DFT results

orthorhombic Eu2TiO5 (600 K) was studied in DFT (r2SCAN), where its κph ∥ a equals 2.5 W m⁻¹ K⁻¹, its κL,b equals 4.7 W m⁻¹ K⁻¹ and its lattice part of the thermal conductivity along c equals 2.3 W m⁻¹ K⁻¹. marcasite-type iron diphosphide (space group Pnnm, no. 58) (300 K) was studied in DFT (r2SCAN), where its lattice thermal conductivity (kL) equals 79 W m⁻¹ K⁻¹, its lattice contribution to thermal conductivity in the isotopically pure limit equals 83 W m⁻¹ K⁻¹, its phonon thermal conductivity κph in grains of size 100 nm equals 44 W m⁻¹ K⁻¹, its phonon thermal diffusivity Dph equals 30 mm²/s, its heat capacity at constant volume (Cv) equals 2.64 MJ/(m³ K) and its specific-heat-weighted anharmonic phonon linewidth in percent of frequency equals 0.17. Within DFT (r2SCAN), orthorhombic calcium titanium oxide Ca3Ti2O7 (space group Cmc2_1, no. 36) (300 K) is found to have a κph ∥ a of 3.3 W m⁻¹ K⁻¹, a κL,b of 3.6 W m⁻¹ K⁻¹ and a lattice part of the thermal conductivity along c of 3.6 W m⁻¹ K⁻¹. Within DFT (r2SCAN), rhombohedral GeNb2O6 (space group R3m, no. 160) (300 K) is found to have a lattice thermal conductivity (kL) of 2.0 W m⁻¹ K⁻¹, a lattice contribution to thermal conductivity in the isotopically pure limit of 2.1 W m⁻¹ K⁻¹, a phonon thermal conductivity κph in grains of size 100 nm of 1.6 W m⁻¹ K⁻¹, a phonon thermal diffusivity Dph of 0.86 mm²/s, a heat capacity at constant volume (Cv) of 2.37 MJ/(m³ K) and a specific-heat-weighted anharmonic phonon linewidth in percent of frequency of 5.8. β-triboron silicide (600 K) was studied in DFT (r2SCAN), where its lattice thermal conductivity (kL) equals 18 W m⁻¹ K⁻¹, its lattice contribution to thermal conductivity in the isotopically pure limit equals 19 W m⁻¹ K⁻¹, its phonon thermal conductivity κph in grains of size 100 nm equals 9.8 W m⁻¹ K⁻¹, its phonon thermal diffusivity Dph equals 5.5 mm²/s, its heat capacity at constant volume (Cv) equals 3.35 MJ/(m³ K) and its specific-heat-weighted anharmonic phonon linewidth in percent of frequency equals 0.91. Within DFT (r2SCAN), B31 nickel monosilicide (600 K) (remark: metallic, and in good metals electrons carry most of the heat; by r2SCAN, their part is 79 W/(m K) at 300 K; the lattice part leaves out scattering by electrons, so may be too high) is found to have a κph ∥ a of 5.5 W m⁻¹ K⁻¹, a κL,b of 5.3 W m⁻¹ K⁻¹ and a lattice part of the thermal conductivity along c of 5.9 W m⁻¹ K⁻¹. Within DFT (r2SCAN), tetragonal TmBi2O4Cl (space group P4/mmm, no. 123) (600 K) is found to have a lattice thermal conductivity (kL) of 3.1 W m⁻¹ K⁻¹, a lattice contribution to thermal conductivity in the isotopically pure limit of 3.1 W m⁻¹ K⁻¹, a phonon thermal conductivity κph in grains of size 100 nm of 2.7 W m⁻¹ K⁻¹, a phonon thermal diffusivity Dph of 1.3 mm²/s, a heat capacity at constant volume (Cv) of 2.41 MJ/(m³ K) and a specific-heat-weighted anharmonic phonon linewidth in percent of frequency of 6.6. Within DFT (r2SCAN), γ0-lithium zinc orthosilicate (300 K) is found to have a lattice thermal conductivity (kL) of 9.8 W m⁻¹ K⁻¹, a lattice contribution to thermal conductivity in the isotopically pure limit of 10 W m⁻¹ K⁻¹, a phonon thermal conductivity κph in grains of size 100 nm of 5.2 W m⁻¹ K⁻¹, a phonon thermal diffusivity Dph of 3.6 mm²/s, a heat capacity at constant volume (Cv) of 2.73 MJ/(m³ K) and a specific-heat-weighted anharmonic phonon linewidth in percent of frequency of 1.6. orthorhombic BiBO (600 K) was studied in DFT (r2SCAN), where its lattice thermal conductivity (kL) equals 3.3 W m⁻¹ K⁻¹, its lattice contribution to thermal conductivity in the isotopically pure limit equals 3.3 W m⁻¹ K⁻¹, its phonon thermal conductivity κph in grains of size 100 nm equals 3.0 W m⁻¹ K⁻¹, its phonon thermal diffusivity Dph equals 0.85 mm²/s, its heat capacity at constant volume (Cv) equals 3.83 MJ/(m³ K) and its specific-heat-weighted anharmonic phonon linewidth in percent of frequency equals 2.4. Within r2SCAN+rVV10, Ge4SeS3 (space group P-1) (at 300 K) is found to have a κph ∥ a of 5.1 W m⁻¹ K⁻¹, a κL,b of 5.0 W m⁻¹ K⁻¹ and a lattice part of the thermal conductivity along c of 2.0 W m⁻¹ K⁻¹. rhombohedral Bi2SeS2 (space group R-3m, no. 166) (300 K) was studied in r2SCAN+rVV10, where its κph ∥ a equals 3.1 W m⁻¹ K⁻¹, its κL,b equals 3.1 W m⁻¹ K⁻¹ and its lattice part of the thermal conductivity along c equals 0.94 W m⁻¹ K⁻¹. Measurements on Bi2SeS2 (Pnma) find a thermal conductivity of 0.72 W/(m K) (polycrystal, 98% dense, 295 K, less the electrons' part, laser flash). Within DFT (r2SCAN), orthorhombic sodium platinum oxide Na2PtO3 (space group Fddd, no. 70) (300 K) is found to have a lattice thermal conductivity (kL) of 11 W m⁻¹ K⁻¹, a lattice contribution to thermal conductivity in the isotopically pure limit of 11 W m⁻¹ K⁻¹, a phonon thermal conductivity κph in grains of size 100 nm of 6.1 W m⁻¹ K⁻¹, a phonon thermal diffusivity Dph of 3.8 mm²/s, a heat capacity at constant volume (Cv) of 2.93 MJ/(m³ K) and a specific-heat-weighted anharmonic phonon linewidth in percent of frequency of 0.98.